Computed values

Fe₃CoNi₁₂ (No. 123); EAM (force field); B_0 165 GPa
CO₂ phase I; BEEF-vdW; B_0 10 GPa; vs measured: bulk modulus = 6.35 GPa (150 K, adiabatic)
Ga₂Al₂P₃Sb (No. 160); GFN1-xTB (tight binding); B_0 69 GPa
CuNiAl (No. 156); PET-OMat-S (machine-learned potential); B_0 132 GPa
Ti₂OF₅ (No. 44); SevenNet-l3i5 (machine-learned potential); B_0 114 GPa
TiCu₄Cd (No. 216); HSE06; B_0 125 GPa
CoIr2In3 (P-3m1); r²SCAN (remark: doubtful); B_0 165 GPa
Cs₂SnCl₄I₂ (No. 139); r²SCAN; B_0 11 GPa
NbRuN (P4/nmm); HSE06; B_0 316 GPa
W₄Ag (No. 87); HSE06; B_0 269 GPa
CrPt₆Cu (No. 225); PET-OMat-S (machine-learned potential); B_0 211 GPa
TiRu₃ (No. 139), keeping the TiAl₃ lattice; r²SCAN; B_0 156 GPa
VMo₆Cr (No. 65); r²SCAN; B_0 262 GPa
Ca₂Ag (No. 140); PET-OMAD-S (machine-learned potential); B_0 30 GPa
HfAgZn₂ (No. 225); PBEsol+SOC; B_0 123 GPa
WPtS₃Se (No. 156); rVV10; B_0 50 GPa
K₃NbO₄ (No. 121); r²SCAN; B_0 36 GPa
RaSnCl₆ (No. 148); r²SCAN; B_0 24 GPa
Nb₃Mo₃PbGe (No. 146); HSE06; B_0 215 GPa
TiCoGe (P63/mmc); HSE06; B_0 189 GPa
Mo2RhCo (P4/mmm); LDA; B_0 316 GPa
CrN₂ (No. 187); SevenNet-l3i5 (machine-learned potential); B_0 341 GPa; vs measured: CrN2 (P63/mmc): bulk modulus = 286 GPa (in situ high-pressure X-ray diffraction)
Ba2Pd2Ag (C2/c); r²SCAN; B_0 47 GPa
HfMnAu6 (C2/m); PBEsol; B_0 166 GPa